Crystal  Space group  expt.  Theory  Result
cubic CoNi  No. 221  CoNi (alloy, Fm-3m): ordered moment 1.8 μB (for Co, neutron diffuse scattering)  SCAN  electronic DOS in a window of about ±0.2 eV centered on the Fermi energy 0.897 states/eV per atom; ⟨vF⟩ 4.108 10⁵ m/s; near-EF spin polarization -66.73 %; largest single-site spin moment (m_max) 1.955 μ_B
tetragonal Cr2IrRhZr4  No. 123  -  PBEsol+SOC  electronic DOS in a window of about ±0.2 eV centered on the Fermi energy 0.758 states/eV per atom; largest single-site spin moment (m_max) 1.095 μ_B; largest magnitude of the atomic orbital moment μL 0.012 μ_B